Relaxed structures from a DFT study of CdTe (F-43m) with P on 6.25% of the Te sites (9.0×10²⁰ cm⁻³); periodic array of neutral dopants, at the undoped r2SCAN+rVV10 lattice

They can include metastable forms, forms that only their symmetry keeps from distorting, and reference structures, such as a clean host or a free molecule. Many lattices were held, and may come from another functional.

A doped cell (Cd16PTe15), relaxed in r2SCAN on the undoped crystal's lattice:
{"group": "I-43m", "cell": {"a": 13.034}, "sites": [["Cd", "8c", 0.1113, 0.1113, 0.8887], ["Cd", "24g", 0.126, 0.126, 0.3737], ["P", "2a", 0, 0, 0], ["Te", "6b", 0, 0, 0.5], ["Te", "24g", 0.0023, 0.2474, 0.7526]]}
